First-principles data

DFT (PBE) predicts that the rhombohedral Ga<sub>2</sub>PBi (11-20) surface in R3m (4.2 Å thick) has an ionization potential of 4.9 eV.
BLYP gives the trigonal ordered CdSe<sub>0.5</sub>Te<sub>0.5</sub> (11-20) surface in P3m1 (8.9 Å thick) an ionization potential of 5.3 eV.
HSE06@PBE predicts that the rutile SnO<sub>2</sub> (100) surface (7.2 Å thick) has an ionization potential of 9.2 eV. Experimentally, SnO2 (P42/mnm) has an ionisation energy of 7.9 eV.
r2SCAN meta-GGA predicts that the zinc-blende CdTe (110) surface (11.5 Å thick) has an ionization potential of 5.5 eV. Experimentally, it has an ionisation energy of 5.8 eV ((110) face).
DFT-LDA gives a two-dimensional crystal of monoclinic WMoS<sub>2</sub>Se<sub>2</sub> in Pm (1L nanosheet) (remark: doubtful) an ionization potential of 6.2 eV.
PBE0@PBE predicts that a two-dimensional crystal of 1T-HfS<sub>2</sub> (4-layer stack) has an ionization potential of 7.2 eV.
DFT (PBEsol) predicts that the (11-20) surface of BaAg2S2 in P-3m1 (4.3 Å film) has an ionization potential of 3.9 eV.
DFT (PBEsol) gives the tetragonal Cs<sub>2</sub>NiO<sub>2</sub> (110) surface in I4/mmm (12.3 Å thick) an ionization potential of 3.6 eV.
HSE06@PBE predicts that a two-dimensional crystal of rhombohedral Hf<sub>2</sub>ZrS<sub>6</sub> in R-3 (2-layer stack) has an ionization potential of 6.9 eV.
revPBE+D3(BJ) gives the trigonal Cd<sub>2</sub>AsCl (11-20) surface in P3m1 (6.6 Å thick) an ionization potential of 5.1 eV.
RPBE predicts that the hexagonal GeO<sub>2</sub> (0001) surface (7.6 Å thick) has an ionization potential of 8.0 eV.
DFT (PBE) gives the (100) surface of FePtGeSi in P21 (4.7 Å film) (remark: doubtful) an ionization potential of 4.8 eV.
DFT (PBE) gives the rhombohedral Al<sub>2</sub>CTe (11-20) surface in R3m (5.4 Å thick) an ionization potential of 4.3 eV.
HSEsol gives the (001) face of low cristobalite (SiO<sub>2</sub>) (12.4 Å thick) an ionization potential of 9.4 eV. In the lab, SiO2 (amorphous) shows an ionisation energy of 9.4 eV.
PBE+D3 gives the cubic ordered Sn<sub>0.5</sub>Ge<sub>0.5</sub> (110) surface in F-43m (slab thickness 10.8 Å, H-passivated) an ionization potential of 4.4 eV.
PBE+D4 gives the tetragonal ordered ZnS<sub>0.4</sub>Se<sub>0.6</sub> (100) surface in I-4m2 (6.0 Å thick) an ionization potential of 5.6 eV.